| formula | symmetry | system | measured | method | calculated Eg [eV] |
|---|---|---|---|---|---|
| vacancy-ordered double perovskite Cs2TeCl6 | Fm-3m | -1.5% uniaxial strain along [110] | unstrained Cs2TeCl6 (Fm-3m): optical gap = 2.51 eV (powder, optical absorption edge) | DFT (PBEsol) | 2.55 |
| Cs2SnBr3I3 | Fmm2 | - | Cs2SnBr3I3 (cubic, Fm-3m): band gap = 1.43 eV | WC | 0.27 |
| Li2TaNbO6 | R3 | +4.5% uniaxial strain along [1-100] | - | DFT (PBE) | 3.25 |
| GeSc4Te7 | P-3m1 | -1.6% equibiaxial strain in (0001) | - | HSEsol | 0.95 |
| Ga2AlBP4 | Pm | - | - | HSE06@PBE | 1.47 |
| rock-salt NaCl | Fm-3m | - | band gap = 8.5 eV (rock-salt, approximate) | GW (G₀W₀@PBE) | 7.85 |
| GaAl2PAs2 | Cm | -0.75% equibiaxial strain in (001) | - | HSE06 hybrid DFT | 2.03 |
| LaNiBN | P4/nmm | +3% biaxial strain in the (100) plane | unstrained LaNiBN (P4/nmm): band gap = 0 eV (a metal, no gap) | r2SCAN meta-GGA | 0.00 |